Calculations on chalcopyrite BeSnAs2 with HSE06 hybrid DFT yield a theoretical E_gap of 1.32 eV.

With HSE06 hybrid DFT, we obtain for RbAl7O2N6 (I-4m2) a theoretical E_gap of 4.83 eV.

Calculations on KSc4Zr4Nb2C9F2 (R-3m) with r2SCAN+rVV10 yield a theoretical E_gap of 0.00 eV.

Calculations on CsK3SeS (R-3m) with HSE06 hybrid DFT yield a theoretical E_gap of 2.89 eV.

Calculations on RaZn3O4 (P2/c) with HSE06 hybrid DFT yield a theoretical E_gap of 3.05 eV.

Calculations on In2Ge2S5 (P-3m1) with HSE06 hybrid DFT yield a theoretical E_gap of 0.89 eV.

Calculations on NH4CsAg2Cd2I8 (P222) with HSE06 hybrid DFT yield a theoretical E_gap of 3.42 eV.

With G0W0 with spin-orbit coupling, we obtain for YAl3C3 (P63/mmc) a theoretical E_gap of 0.67 eV.

Calculations on NaCu2SbSe4 (I-42m) with HSE06 hybrid DFT yield a theoretical E_gap of 1.15 eV.

Calculations on MgZn2Se3 (Cmc2_1) with HSEsol yield a theoretical E_gap of 2.82 eV.

With HSE06 hybrid DFT, we obtain for Li2GeSe3 (P21/c) a theoretical E_gap of 2.52 eV.

Calculations on SnSe2 (R-3m) with HSE06 hybrid DFT yield a theoretical E_gap of 0.96 eV. In the lab, SnSe2 (CdI2 type, P-3m1) shows a band gap of 0.97 eV (single crystal, 300 K, indirect, forbidden transitions, optical absorption edge).

Calculations on scheelite-type BaWO4 (I41/a) with r2SCANh yield a theoretical E_gap of 6.17 eV.

With HSE06 hybrid DFT, we obtain for GdCuMg7Hg23Te32 (Cm) a theoretical E_gap of 0.84 eV.

With HSE06 hybrid DFT, we obtain for Li2MgGeSe4 (P21) a theoretical E_gap of 2.93 eV.

With r2SCAN meta-GGA, we obtain for NaAuIn4 (Cmcm) a theoretical E_gap of 0.00 eV.

With HSE06 hybrid DFT, we obtain for LiSrYbAlSbSe2 (P6_3/mmc) a theoretical E_gap of 1.40 eV.

With HSE06 hybrid DFT, we obtain for CaAl4SnSi4O16 (P-3) a theoretical E_gap of 5.19 eV.

Calculations on Rb8K8Na7InAl8F48 (Fm-3m) with HSE06 hybrid DFT yield a theoretical E_gap of 5.53 eV.

With DD-r2SCANH with spin-orbit coupling, we obtain for ZnGaPS (Pmn21) a theoretical E_gap of 2.95 eV.

Calculations on EuHgSn2P2 (P-3m1) with r2SCAN+rVV10 yield a theoretical E_gap of 0.00 eV.

With HSE06 hybrid DFT, we obtain for Zn4Se3Cl2 (Pmn2_1) a theoretical E_gap of 2.76 eV.

With r2SCAN meta-GGA, we obtain for VRh4Zn3 (Im-3m) a theoretical E_gap of 0.00 eV.

With r2SCAN+rVV10, we obtain for SrZn11 (I4_1/amd) a theoretical E_gap of 0.00 eV.

Calculations on Ir2AgAs2Cl (I4/mmm) with r2SCAN meta-GGA yield a theoretical E_gap of 0.00 eV.

With DD-r2SCANH with spin-orbit coupling, we obtain for double perovskite strontium magnesium molybdate (I4/m) a theoretical E_gap of 4.34 eV. In the lab, it shows a band gap of 2.7 eV (powder, diffuse reflectance).

With DD-RSH-CAM, we obtain for ordered Na0.5Li0.5AlO2 (P2/m) a theoretical E_gap of 9.77 eV.

With G0W0 with spin-orbit coupling, we obtain for KSrLaV2O8 (R3m) a theoretical E_gap of 5.56 eV.

Calculations on Cs2Ge2Si2O9 (P-3) with r2SCAN meta-GGA yield a theoretical E_gap of 4.38 eV.

Calculations on MgWN2 (R3m) with HSE06 hybrid DFT yield a theoretical E_gap of 1.67 eV.

With r2SCAN+rVV10, we obtain for Pb2HgCrO6 (P-1) a theoretical E_gap of 1.98 eV.

Calculations on CrSi2-type WAl2 (P6_222) with HSE06 hybrid DFT yield a theoretical E_gap of 0.00 eV.